Calculated properties

Ga3AlP2As2 [Amm2] / DFT (PBEsol) (remark: without LO-TO splitting) / top optical phonon 426 cm⁻¹
zinc-blende SiGe, +2.4% axial strain in the [001] direction / DFT-LDA (remark: without LO-TO splitting) / top optical phonon 408 cm⁻¹ [experiment: Si0.5Ge0.5 (diamond-type random alloy, Fd-3m): highest zone-centre phonon = 490 cm⁻¹ (film, 300 K, Raman scattering)]